Simulation summary

Pb4Bi2Se7 (No. 166)
functional: r2SCAN+rVV10
mean atomic volume: 29.0 Å³ per atom

Mg16Zr32BN15 (No. 166), spin-restricted
functional: DFT (r2SCAN)
mean atomic volume: 18.2 Å³ per atom

Pt15AlSn4 (No. 123)
functional: DFT (r2SCAN)
mean atomic volume: 16.0 Å³ per atom

double perovskite Sr2NiUO6
functional: HSEsol
mean atomic volume: 13.1 Å³ per atom

Y2MnSi2 (C2/m)
functional: DFT (r2SCAN)
mean atomic volume: 20.2 Å³ per atom

ZrCoSn (No. 189)
functional: DFT (r2SCAN)
mean atomic volume: 17.6 Å³ per atom
lab value: volume 17.48 Å³/atom (diffraction)

La3Au4Al4 (No. 71)
functional: DFT (r2SCAN)
mean atomic volume: 21.8 Å³ per atom

Ti3Re2Al (No. 123)
functional: DFT (r2SCAN)
mean atomic volume: 15.4 Å³ per atom

YIr4B4 (No. 86)
functional: DFT (r2SCAN)
mean atomic volume: 12.7 Å³ per atom

Sc2S (P4/nmm)
functional: DFT (r2SCAN)
mean atomic volume: 20.6 Å³ per atom

LiMgPdSb (No. 216)
functional: DFT (r2SCAN)
mean atomic volume: 17.7 Å³ per atom

Mn6AuAs7O24 (P21/m)
functional: r2SCAN+U
mean atomic volume: 13.0 Å³ per atom